Relaxed structures from a DFT study of BP (F-43m) with Ge on 1.56% of the P sites (6.7×10²⁰ cm⁻³); periodic array of neutral dopants, at the undoped r2SCAN lattice

They can include metastable forms, forms that only their symmetry keeps from distorting, and reference structures, such as a clean host or a free molecule. Many lattices were held, and may come from another functional.

A doped cell (64 B, 1 Ge and 63 P atoms), relaxed in r2SCAN on the undoped crystal's lattice:
128
Lattice="0 9.0723 9.0723 9.0723 0 9.0723 9.0723 9.0723 0" pbc="T T T"
B 4.537 4.536 0.001
B 9.07 9.074 0.003
P 1.139 1.145 1.13
P 3.401 3.402 1.134
P 5.671 5.671 1.134
P 7.927 7.934 1.13
B 4.536 2.268 2.269
B 2.275 4.543 2.273
B 6.805 4.536 2.269
B 4.529 6.798 2.273
B 9.07 6.808 2.27
B 11.337 9.074 2.27
P 3.4 1.134 3.402
P 1.139 3.407 3.391
P 5.67 3.403 3.402
P 3.402 5.67 3.401
P 7.938 5.672 3.402
P 5.666 7.934 3.391
P 10.211 7.934 3.413
Ge 7.938 10.206 3.402
B 4.536 0 4.536
B 6.804 2.268 4.536
B 4.535 4.537 4.536
B 9.072 4.536 4.536
B 2.269 6.803 4.536
B 6.806 6.808 4.534
B 4.539 9.074 4.534
B 11.337 11.339 4.534
B 9.07 13.605 4.534
B 9.121 9.024 4.585
P 5.67 1.134 5.671
P 3.401 3.401 5.669
P 7.938 3.403 5.671
P 1.133 5.669 5.669
P 5.672 5.672 5.669
P 10.206 5.671 5.67
P 3.404 7.94 5.669
P 7.95 7.934 5.675
P 12.474 7.939 5.67
P 5.666 10.218 5.675
P 10.211 10.195 5.675
P 7.927 12.479 5.675
B 6.805 0 6.804
B 4.535 2.268 6.805
B 9.072 2.268 6.804
B 2.268 4.536 6.804
B 6.804 4.537 6.805
B 11.34 4.536 6.804
B 0 6.803 6.805
B 4.537 6.805 6.804
B 9.068 6.798 6.811
B 13.609 6.805 6.804
B 2.269 9.072 6.805
B 6.806 9.074 6.801
B 11.347 9.077 6.811
B 4.529 11.336 6.811
B 9.07 11.339 6.801
B 6.809 13.615 6.811
P 7.938 1.134 7.94
P 5.672 3.401 7.94
P 10.206 3.402 7.939
P 3.402 5.67 7.938
P 7.939 5.67 7.938
P 12.474 5.67 7.938
P 1.133 7.94 7.94
P 5.672 7.94 7.937
P 10.206 7.939 7.937
P 14.743 7.939 7.939
P 3.402 10.207 7.938
P 7.938 10.206 7.937
P 12.474 10.205 7.938
P 5.671 12.474 7.937
P 10.205 12.473 7.937
P 7.937 14.743 7.938
B 4.537 4.536 9.073
B 9.068 4.543 9.066
B 2.268 6.805 9.073
B 6.804 6.803 9.071
B 11.34 6.805 9.073
B 4.535 9.072 9.071
B 9.072 9.073 9.072
B 13.602 9.077 9.066
B 2.275 11.336 9.066
B 6.805 11.34 9.072
B 11.341 11.341 9.071
B 15.879 11.339 9.076
B 9.073 13.609 9.071
B 6.809 15.87 9.066
P 7.95 3.407 10.202
P 5.672 5.669 10.208
P 10.206 5.669 10.207
P 3.401 7.94 10.208
P 7.938 7.938 10.206
P 12.475 7.939 10.207
P 5.67 10.206 10.206
P 10.207 10.206 10.206
P 14.738 10.195 10.202
P 7.938 12.475 10.206
P 12.476 12.473 10.208
P 10.205 14.744 10.208
B 9.121 2.317 11.292
B 4.535 6.803 11.34
B 9.072 6.804 11.341
B 15.828 9.024 11.292
B 6.804 9.072 11.34
B 11.34 9.073 11.341
B 9.072 11.341 11.34
B 13.612 11.339 11.342
B 11.341 13.609 11.34
B 15.879 13.605 11.342
P 7.938 5.669 12.474
P 5.67 7.938 12.475
P 10.207 7.938 12.474
P 7.938 10.206 12.474
P 12.476 10.206 12.474
P 10.207 12.475 12.475
P 14.738 12.479 12.486
P 12.474 14.743 12.476
B 6.805 6.804 13.608
B 9.072 9.072 13.609
B 11.34 11.34 13.608
B 13.602 13.615 13.604
B 11.347 15.87 13.604
B 15.828 11.389 13.657
P 7.938 7.938 14.743
P 10.207 10.206 14.743
P 12.475 12.474 14.742
P 14.743 14.742 14.742
